Calculated properties

[HSE06] tetragonal TaPbP (P4/nmm): computed band-gap energy = 0.00 eV
[HSE06] orthorhombic Co₃Ga₂Ge (Cmmm): computed band-gap energy = 0.00 eV
[HSE06] La2Pd2GaAs (P-6m2): DOS within ~0.2 eV of E_F = 0.584 states/eV per atom
[PBEsol] trigonal Sc₂HfPt₂ (P3̄m1): elastic stiffness constant C33 = 175.5 GPa, elastic stiffness constant C44 = 52.49 GPa, ħω_p (directional average) = 3.394 eV, unscreened plasma energy in the basal plane = 3.645 eV, intraband plasma energy for polarisation parallel to the c axis = 2.827 eV, orientation-averaged ρλ product = 16.81 10⁻¹⁶ Ω m²
[r2SCAN] layered perovskite distrontium titanate, biaxial ε_∥ = +0.5%, (110) plane: lowest optical phonon frequency at Γ (imaginary shown as negative) = 113.5 cm-1, average lattice thermal conductivity at room temperature = 6.163 W m⁻¹ K⁻¹, basal-plane (⊥ c) lattice thermal conductivity at room temperature = 6.799 W m⁻¹ K⁻¹, κ_L,c(300 K) = 4.891 W m⁻¹ K⁻¹, mean κ_lat of the monoisotopic crystal at room temperature = 6.186 W m⁻¹ K⁻¹; vs measured: Sr2TiO4 (I4/mmm): thermal conductivity 2.9 W/(m K) (film, 200 nm, along c, 295 K, time-domain thermoreflectance)
[PET-OMat-S (machine-learned potential)] cubic BaPt₄In (F4̄3m): V/N = 20.3 Å³/atom
[LDA] monoclinic Mg₆SSe₂Te₃ (Pm), biaxial ε_∥ = +1.2%, (100) plane: strain energy per atom = 1.563 meV per atom, mean biaxial stress (tension positive) = 0.731 GPa
[optB88-vdW] In3Au6Bi2Sb (P1) (remark: doubtful: it includes the strain energy of another functional's geometry): formation energy = -0.03 eV atom⁻¹